Simulation summary

m-lanthanum vanadate, on the r2SCAN structure by LC-ωPBE -> calculated band-gap energy 10.71 eV; vs experiment: band gap 3.5 eV (monoclinic monazite, powder)
MnNi (space group P4/mmm) by PBE0 -> formation energy per atom -0.45 eV/atom
Sr4V2O4(Se2O5)(SeO3)4 (space group Fdd2, #43) by HSEsol -> calculated direct gap E_g^dir 4.23 eV; vs experiment: band gap 2.66 eV (powder, UV-vis diffuse reflectance)
magnesite (magnesium carbonate) (space group R-3c, #167) by PET-OMat (a learned potential that was trained on PBE), at its own relaxed structure and not DFT's -> mean atomic volume 9.7 Å^3/atom; vs experiment: volume 9.32 Å³/atom (diffraction)
BN (boron nitride) (space group F-43m, #216) by revTPSS -> modulus of elasticity in shear (isotropic) 383 GPa, E (polycrystalline average) 860 GPa, isotropic Poisson ratio ν 0.122, c11 781 GPa, c12 177 GPa, c13 177 GPa; vs experiment: shear modulus 405 GPa (cubic, polycrystal, 298 K), Young's modulus 900 GPa (cubic, polycrystal, 298 K, binderless sintered, grain size 2-12 um), Poisson's ratio 0.15 (cubic), C11 820 GPa (cubic (c-BN)), C12 190 GPa (cubic (c-BN))
cadmium silicon phosphide chalcopyrite by rev-vdW-DF2 -> incompressibility 78 GPa; vs experiment: bulk modulus 97 GPa (chalcopyrite)
sulvanite copper niobium sulfide (space group P-43m, #215) by SCAN -> a-axis length 5.461 Å; vs experiment: a = 5.501 Å (powder XRD)
orthorhombic perovskite strontium hafnate (space group Pnma, #62), on the r2SCAN structure by an optimally tuned hybrid with spin-orbit coupling -> calculated direct gap E_g^dir 6.59 eV; vs experiment: SrHfO3 (Pnma): band gap 6.1 eV (film, spectroscopic ellipsometry)
hausmannite (manganese(II,III) oxide) by RPBE -> c33 98.1 GPa, c44 41.1 GPa, c66 24.9 GPa
ErBiW2O9 (space group Pnma) by DFT-HSE06 -> formation energy per atom -2.33 eV/atom
K2Mg(CO3)2 (potassium magnesium carbonate) (space group R-3m, #166) by PBE0, Reuss's bound, as under hydrostatic pressure -> incompressibility 46 GPa; vs experiment: bulk modulus 57 GPa (single crystal, synchrotron single-crystal XRD in a diamond-anvil cell)
Ba2BiFeS5 (space group Pnma) by DFT-HSE06 -> site-resolved spin magnetic moment of Fe 3.68 Bohr magnetons; vs experiment: ordered moment 3.78 μB (orthorhombic Pnma, for Fe, neutron powder diffraction)
Ni3Sn4 (space group C2/m) by B3LYP -> a-axis length 12.505 Å, b lattice parameter 4.041 Å, cell parameter along the c axis 5.321 Å, unit cell parameter beta 103.99 °; vs experiment: a = 12.214, b = 4.06, c = 5.219 Å (diffraction, on the paper's own axes)
cubic perovskite thallium manganese chloride (space group Pm-3m, #221) by r2SCAN+U+rVV10 (remark: in its own antiferromagnetic order) -> total magnetic moment per atom 0.00 μ_B/atom
double perovskite barium nickel tungstate by HSEsol -> calculated direct gap E_g^dir 4.60 eV; vs experiment: band gap 3.2 eV (powder, UV-visible diffuse reflectance)
B1 yttrium antimonide by revPBE+D3 -> formation energy per atom -1.22 eV/atom; vs experiment: formation enthalpy -53 kcal/mol, or -1.15 eV/atom (NaCl type)